AgAuK4P2 (space group C2/m, no. 12), ordered C2/m structure with 100% unlike-atom pairs by DFT-PBEsol => a-axis length 7.540 Å, cell length b 9.724 Å, c lattice constant 5.933 Å, D_calc 3.994 g/cm^3, mean distance to the closest neighbouring atom 2.855 Å
Mn4N (space group Pm-3m, no. 221) by DFT-PBEsol (remark: doubtful) => E_f -0.28 eV atom⁻¹; vs experimental value: formation enthalpy = -30.3 kcal/mol, or -0.263 eV/atom (ε, 298.15 K, combustion calorimetry)
Ge6HfMn6 (space group P6/mmm, no. 191) by DFT-PBE => max. atomic spin moment m_s 2.120 μB
LiNaNb2O6 (space group R3, no. 146), +1.5% equibiaxial strain in (11-20) by MACE-MPA-0 (machine-learned potential) => atomic volume 12.2 Å^3/atom
YSc2InN4 (space group Pmm2), +1% biaxial strain in the (001) plane by DFT-r2SCAN => reciprocal of the direction-averaged inverse hole effective mass 0.397 m₀, strain energy E_s 3.017 meV per atom, half-trace of the in-plane stress tensor (compression negative) 4.079 GPa
HgZnSTe (space group R3m), at 6 GPa by DFT-PBE (remark: without LO-TO splitting) => top zone-centre optical mode 318 cm-1
BiSe3 (space group P4/mmm, no. 123), fixed AuSe3 cell by DFT-PBE => density of electronic states g(E) within roughly 0.2 eV on either side of the Fermi level 0.488 states/eV per atom
ordered Sn0.5Si0.5O2 (space group Cmmm, no. 65) by DFT-r2SCAN => m_e* 0.29 m₀
BiSbSeTe2 (space group R3m) by optB88-vdW => bulk modulus B_0 30 GPa
Fe2La7Pb (space group P4/mbm, no. 127) by DFT-PBE => total magnetic moment per atom 0.00 μB/atom
SnO2 (space group P-3m1) by PBE+D3(BJ) => D_calc 6.135 g/cm^3, mean distance to the closest neighbouring atom 2.109 Å, a-axis length 3.209 Å, c lattice constant 4.575 Å, average O-site bond length (3 nearest neighbors) 2.109 Å; vs experimental value: SnO2 (P42/mnm): density = 7 g/cm³ (288 to 298 K)
AlC2HgSc6 (space group P4/mmm, no. 123), -0.75% equibiaxial strain in (001) by PET-OMat-S (machine-learned potential) => strain energy E_s 1.406 meV per atom, half-trace of the in-plane stress tensor (compression negative) -1.643 GPa
CdCl4Mn, two-dimensional crystal by vdW-DF => IP 6.78 eV
Al4Ni (space group R-3m, no. 166) by EAM (force field) (remark: doubtful: it relaxed to a cell whose proportions differ from the given one's by over 8%) => atomic volume 15.6 Å^3/atom
Co2O4Ta (space group Imma, no. 74) by DFT-PBE => total magnetic moment per atom 0.71 μB/atom
beta-Si3N4 (space group P63/m), -2% uniaxial strain along [1-100] by CHGNet 0.3.0 (machine-learned potential) => lowest optical-branch frequency at the BZ center (negative for an imaginary mode) 134.2 cm-1
L12 Ni3Pt (space group Pm-3m, no. 221), fixed PtCu3 cell by WC => total magnetic moment per atom 0.63 μB/atom; vs experimental value: unstrained Ni3Pt (Cu3Au type (L1_2), ordered, Pm-3m): saturation moment per atom = 0.38 μB (annealed, ordered; extrapolated to 0 K)
RhRu3 (space group P-6m2, no. 187), fixed Ru3Co cell by DFT-PBEsol => mean distance to the closest neighbouring atom 2.564 Å, average Rh-site bond length (12 nearest neighbors) 2.630 Å
CaSrRu2O6 (space group Amm2) by DFT-PBEsol => atomic volume 11.4 Å^3/atom
ordered Mo0.5W0.5S2, two-dimensional crystal, +6% in-plane biaxial strain by DFT-r2SCAN => strain energy E_s 106.7 meV per atom, mean normal membrane stress (tension positive) 8.768 N/m
Ba2O6RuTa (space group P4/mmm, no. 123) by SevenNet-0 (machine-learned potential) => atomic volume 13.9 Å^3/atom
Cl4Hf (space group P2/c, no. 13) by GLLB-SC (remark: doubtful) => reciprocal of the direction-averaged inverse hole effective mass 1.884 m₀
N3O4Sc3Ti2 (space group I-4m2, no. 119) by DFT-r2SCAN => D_calc 4.100 g/cm^3, mean distance to the closest neighbouring atom 1.984 Å, a-axis length 3.799 Å, c lattice constant 18.90 Å, average Ti-site bond length (5 nearest neighbors) 1.923 Å
wurtzite AlAs by DFT (LDA) => atomic volume 22.3 Å^3/atom; vs experimental value: AlAs (F-43m): volume = 22.67 Å³/atom (diffraction)